{"compound": "W₃Se₂Te₄", "space_group": "P-6m2, No. 187", "system": "-0.8% [0001] uniaxial strain", "method": "HISS", "computed band gap [eV]": 0.57}
{"compound": "K₂PtSe₂", "space_group": "Immm, No. 71", "system": "+1.5% shear deformation between [100] and [010]", "method": "HSE", "computed band gap [eV]": 1.99}
{"compound": "Y₃ScCu₄", "space_group": "P4/mmm, No. 123", "method": "HSE", "computed band gap [eV]": 0.00}
{"compound": "YCuTe2", "space_group": "P-3m1", "measured": "band gap 0.6 eV (low-temperature trigonal, ceramic)", "method": "DFT-LDA", "computed band gap [eV]": 0.19}
{"compound": "InAl₂As₃", "space_group": "I-4m2, No. 119", "method": "HSE", "computed band gap [eV]": 1.91}
{"compound": "Ba₃Sc₄O₉", "space_group": "R-3, No. 148", "method": "r²SCAN", "computed band gap [eV]": 4.11}
{"compound": "Mo₃S₄SeTe", "space_group": "Cm, No. 8", "method": "SCAN", "computed band gap [eV]": 0.93}
{"compound": "LaAuAl", "space_group": "Imm2, No. 44", "method": "GGA-PBEsol", "computed band gap [eV]": 0.00}
{"compound": "Li₃AlGa₂O₆", "space_group": "P-31m, No. 162", "method": "evGW0@PBEsol", "computed band gap [eV]": 7.09}
{"compound": "Sc₃Ir₂Ag", "space_group": "Cmmm, No. 65", "system": "constrained to the Sc₃Ir₂Cu lattice", "method": "HSE", "computed band gap [eV]": 0.00}
{"compound": "Hf₄TiS₆Se₄", "space_group": "P3m1, No. 156", "system": "+1% strain along [1-100], no Poisson relaxation", "method": "CAM-B3LYP", "computed band gap [eV]": 3.45}
{"compound": "Ba₂Ag", "space_group": "I4/mmm, No. 139", "method": "HSE", "computed band gap [eV]": 0.00}
{"compound": "MgAcSnBr", "space_group": "R-3m, No. 166", "method": "HSE06+D3(BJ)", "computed band gap [eV]": 1.02}
{"compound": "La₄Al₄SeS", "space_group": "C2/m, No. 12", "method": "rev-vdW-DF2", "computed band gap [eV]": 0.00}
{"compound": "Cu₂GeSTeSe", "space_group": "P2₁, No. 4", "system": "constrained to the Cu₂SnSTeSe lattice", "method": "HSE", "computed band gap [eV]": 0.59}
{"compound": "Mg2HfTiO6", "space_group": "R3", "system": "-0.75% uniaxial strain along [0001]", "method": "HSE", "computed band gap [eV]": 5.40}
{"compound": "SnGe₁₂Si₃", "space_group": "P3m1, No. 156", "system": "(0001)-plane biaxial strain: +3%", "method": "HISS", "computed band gap [eV]": 0.26}
{"compound": "Pt2Mo-type VNi₂", "method": "AM05", "computed band gap [eV]": 0.00}
{"compound": "CsRbSn2O3", "space_group": "R-3m", "system": "at 1.5 GPa", "method": "WC", "computed band gap [eV]": 0.90}
{"compound": "NiPtAg2O4", "space_group": "P2/m", "system": "-1.5% uniaxial strain along [010]", "method": "DSH", "remark": "doubtful: the k-points may have missed a band edge, or a crossing of bands", "computed band gap [eV]": 2.24}
{"compound": "ScRh₅", "space_group": "Cmmm, No. 65", "method": "HSEsol", "computed band gap [eV]": 0.00}
{"compound": "Bi₂O₂Se (bismuth oxyselenide)", "space_group": "Immm, No. 71", "method": "HSE", "computed band gap [eV]": 1.40}
{"compound": "Hf4Zr", "space_group": "I4/m", "method": "r2SCAN+D3(BJ)+SOC", "computed band gap [eV]": 0.00}
{"compound": "Sn₂Cd₂SeTe₃", "space_group": "Pm, No. 6", "method": "DD-r2SCANH", "computed band gap [eV]": 1.13}